First-principles data

antifluorite lithium telluride
functional: r²SCAN+rVV10
cell volume per atom: 22.7 Å3/atom
measured: volume = 22.93 Å³/atom (diffraction)

barium manganese fluoride(010) (space group No. 36)
functional: r²SCAN+U
specific surface energy: 0.38 J/m^2

Fe$_3$Rh(110) (space group No. 123)
functional: r2SCAN meta-GGA
specific surface energy: 2.46 J/m^2

C6H8O2N3Cl (space group P21/c)
functional: r²SCAN+D4
cell volume per atom: 9.7 Å3/atom
measured: volume = 10.38 Å³/atom (298 K, diffraction)